Calculated properties

Crystal	Space group	System	Theory	Result	experiment
Cs2Na2Mg4As3P	I4mm, No. 107	-	r2SCAN meta-GGA	D_calc 3.207 g/cm3; average nearest-neighbor distance 2.924 Å; cell parameter a 6.301 Å; cell parameter along the c axis 17.34 Å; average distance from P to its 4 nearest neighbors 2.661 Å; average distance from As to its 4 nearest neighbors 2.687 Å	-
Pd9Mg2Cd	P-3m1, No. 164	-	r2SCAN meta-GGA	D_calc 10.04 g/cm3; average nearest-neighbor distance 2.781 Å; cell parameter a 5.587 Å; cell parameter along the c axis 6.848 Å; average Mg-site bond length (12 nearest neighbors) 2.790 Å	-
3R-MoS2	R3m, No. 160	+1% uniaxial deformation along [1-100]	PET-MAD-S 1.6+D3(BJ) (machine-learned potential)	lowest Γ-point phonon frequency excluding acoustic modes (imaginary reported as negative) 261.2 1/cm	-
Nb3CN2	Amm2, No. 38	-	LAK	average DOS within approximately ±0.2 eV of the Fermi level 0.219 states/eV per atom	-
2H-WS2	P63/mmc	-	DFT-LDA	volume per atom 17.1 Å³/atom	volume = 17.68 Å³/atom (diffraction)
Pb5SnS6	C2/m	-	PET-MAD-S 1.6 (machine-learned potential)	E_form -0.66 eV atom⁻¹	-
Al2CTe	I-42d, No. 122	-	DFT (PBEsol)	calculated bandgap 0.62 eV	-
AuBO2	Fmmm, No. 69	-	DFT (PBEsol)	calculated bandgap 1.26 eV	-